[phonons alone in r2SCAN, at 300 K] γ-MoC in P6̄m2: electron MFP at 300 K (r²SCAN, incl. SOC correction if any) = 22.5 nm, phonon-limited electrical resistivity at 300 K (r2SCAN, including any spin-orbit correction) = 8.44 μΩ·cm
[r2SCAN] CuS₂ in Pnnm: V/N = 16.4 Å³/atom [expt.: CuS2 (P21): volume = 15.50 Å³/atom (293 K, diffraction)]
[r2SCAN] PdZrF6 in R-3: incompressibility = 12 GPa
[r2SCAN] AgBe2GaSe4 in I-42m, (110) surface: surface energy σ = 0.39 J/m2
[r2SCAN] Ti4Cd2O in C2/m: formation energy from the elements = -0.80 eV atom⁻¹
[Boltzmann equation in r2SCAN+U] Li5Ti2V3O10 in P-1 (remark: without scattering by spins): r2SCAN+U Boltzmann-transport phonon thermal conductivity anisotropy factor (highest/lowest direction) at T = 300 K = 1.40, minimum over directions of the lattice thermal conductivity κl at 300 K from Boltzmann transport using r2SCAN with a Hubbard U correction = 4.70 W/(m·K), Tr(κph)/3 at 300 K from the phonon Boltzmann equation at the r2SCAN+U level = 5.78 W/(m·K)
[Boltzmann equation in r2SCAN, with Se's mass set to 32.1] ordered MgSe₀.₇₅S₀.₂₅ in R3m, temperature: 300, mass of: Se, mass: 32.1: share of κ_lat due to interband phonon tunnelling at 300 K (r2SCAN, Boltzmann equation, mass substitution on one element) = 1.05 %, four-phonon scattering fraction for heat-carrying modes at 300 K from the Boltzmann transport equation with r2SCAN and an altered atomic mass for one element = 12.7 %, mean free path above which phonons carry half of the heat at 300 K (Boltzmann transport equation, r²SCAN, altered mass for one element) = 72.3 nm, r2SCAN phonon thermal conductivity in the a direction at 300 K from Boltzmann transport theory with one element's mass artificially altered = 25.84 W/(m·K), phonon thermal conductivity along the b axis at T = 300 K from r²SCAN Boltzmann transport calculations with the mass of one atomic species modified = 25.84 W/(m·K), lattice thermal conductivity along the c axis at 300 K (BTE, r2SCAN, one element's mass modified) = 22.93 W/(m·K)
[r2SCAN's bands fitted to HSE06's (without spin-orbit coupling)] AgCd₂AlTe₄ in I4̄2m, temperature: 300, bands: hse06, carriers: electrons, doping: 19: HSE06 bandgap used in the calculation = 1.77 eV
[r2SCAN] Al₅Si in Cmmm: ρ = 2.91 g/cm3, energy relative to the most stable decomposition products = 96 meV atom⁻¹, atomisation energy per atom = 3.68 eV atom⁻¹, density of states at the Fermi level = 0.36 per eV per atom
[HSE06] YBiSe3 in R3m: calculated Eg (direct) = 1.70 eV, calculated band-gap energy (incl. SOC) = 0.85 eV
[r2SCAN+U] KNaMnO₂ in Cccm: shear modulus = 29 GPa, Young's modulus E = 74 GPa
[Boltzmann equation in r2SCAN+rVV10] Ag₂CdSnTe₂Se₂ in P1, temperature: 300: average κL at 300 K (BTE, r2SCAN) = 0.61 W/(m·K), κ_lat along the lowest-conductivity axis (T = 300 K, r2SCAN+rVV10) = 0.57 W/(m·K), κ_lat anisotropy (most conductive over least conductive direction) at T = 300 K in r2SCAN with a dispersion correction = 1.15, average frequency-normalised phonon broadening at 300 K from r2SCAN including dispersion interactions = 7.4 %, fractional contribution of intermode tunnelling to κph at T = 300 K from the phonon Boltzmann equation in r2SCAN = 17.06 %